Calculated properties

At the r2SCAN level, Y15VO18(O2)7 (Cm) (no spin) shows a volume of 12.8 A^3/atom. At the r2SCAN level, YPt5Si (P4/mmm) shows a ΔE_f of -0.98 eV/atom. According to r2SCAN+rVV10, La4CoCu3 (#25) has a ΔE_f of -0.07 eV/atom. According to r2SCAN, Ni8As (I4/mmm) has a volume of 10.8 A^3/atom. At the r2SCAN+rVV10 level, SbO(PO4) (#15) shows a volume of 12.3 A^3/atom. In the lab, it shows a volume of 12.35 Å³/atom (diffraction). At the r2SCAN level, Pa3Mn2Al3 (#12) shows a calculated bandgap energy of 0.00 eV. At the HSE06 level, Cs4BaCl6 (#167) shows a calculated smallest direct band-gap energy E_g,dir of 6.26 eV. According to HSE06+D3, CuAlTeSe (#9) has a calculated bandgap energy of 2.41 eV. According to r2SCAN, neutral V_O in CdTi(BO3)2 (#148) has a net moment change per monovacancy (ΔM_vac) of 0.00 Bohr magnetons. At the r2SCAN+rVV10 level, La4Pd3Sn (#25) shows a ΔE_f of -0.81 eV/atom. According to r2SCAN, a (105)-oriented FeCo5Ga4 surface (#123) has a surface energy of 1.86 J/m2. According to r2SCAN, a (010)-oriented Zr3GaC surface (#63) has a work function Φ of 3.90 eV. At the r2SCAN level, the (100) surface of V6SiSb (Pm-3) shows a surface energy of 2.23 J/m2. According to r2SCAN, neutral v_O in spinel LiV2O4 has a net moment change per monovacancy (ΔM_vac) of 2.01 Bohr magnetons. According to r2SCAN+rVV10, a (110)-oriented LiBS2 surface (#122) has an electron affinity χ from a semilocal functional of 2.99 eV and a semi-local DFT ionization potential (IP) of 5.71 eV. At the r2SCANh level, Y27GeN26 (#225) (remark: the magnetic order is undecided) shows a total magnetic moment per atom of 0.01 Bohr magnetons per atom. At the r2SCAN level, the (010) surface of Ba3Al2Si3 (Cmcm) shows a r2SCAN molecular adsorption energy of CH4 of -0.13 eV. According to r2SCAN, the (100) surface of K2Ti4O9 (C2/m) has a ΔE_H* (anion site) of 0.92 eV. According to rev-vdW-DF2, RhW7S16 (#38) has a ΔE_f of -0.75 eV/atom. At the r2SCAN, with HSE06's ε∞ level, perovskite GdScO3 shows a highest Γ-point phonon frequency including LO–TO splitting of 697 1/cm. According to r2SCAN+U+rVV10, MnCr2O4 (Fd-3m) has a site magnetic moment (max.) of 4.00 Bohr magnetons, a volume magnetization μ_0M of 0.16 T and an energetic preference for ferromagnetism over the lowest-lying alternative ordering of -27 meV per magnetic atom. In experiments on MnCr2O4 (Fd-3m), the saturation moment per atom is 0.171 μB (spinel). At the r2SCAN level, Hg15Cd16WO16Se16 (#1) shows a shear elastic modulus of 13 GPa and a Young's modulus of elasticity of 36 GPa. At the r2SCAN level, Y7RhPd40Sn8 (I4/mmm) shows a site magnetic moment (max.) of 1.00 Bohr magnetons, a volume magnetization μ_0M of 0.00 T, an absolute spin polarisation at the Fermi level of 0.00 % and an energetic preference for ferromagnetism over the lowest-lying alternative ordering of -17 meV per magnetic atom. According to RPBE, a (10-2)-oriented FeCo6Al3 surface (#11) has an O adsorption energy (RPBE) of -0.44 eV, a RPBE-calculated adsorption energy E_ads for CO of -1.53 eV and a RPBE adsorption energy difference ΔE_O − ΔE_CO of 1.09 eV. At the HSEsol level, ZrNbO4F (#9) shows a total magnetic moment per atom of 0.00 Bohr magnetons per atom. At the r2SCAN level, Tm2Pd3In (P-3m1) shows a shear elastic modulus of 31 GPa and a Young's modulus of elasticity of 86 GPa. At the r2SCAN level, TlTbTe4 (P4/nbm) shows a ΔE_f of -0.83 eV/atom. According to HSE06, ferberite (FeWO4) (#13) has a calculated smallest direct band-gap energy E_g,dir of 2.06 eV. According to r2SCAN+rVV10, Pd4Ag7Au (#1) has a shear elastic modulus of 44 GPa and a Young's modulus of elasticity of 119 GPa. At the G0W0@r2SCAN (with r2SCAN's spin-orbit coupling added) level, RbAg2SbS4 (P3221) shows a calculated difference between the direct and fundamental band gaps (G0W0+SOC) of 0.12 eV. At the r2SCAN level, a (01-15)-oriented U2ScNi9 surface (#160) shows a surface energy of 2.08 J/m2. At the LDA level, a dilute solid solution of tin in MoRu3 (#187) shows an E_sol(Sn) of 0.15 eV, a heat of solution of tin at its solubility limit of 0.46 eV and a Sn solute misfit volume ΔV of 5.4 Å³.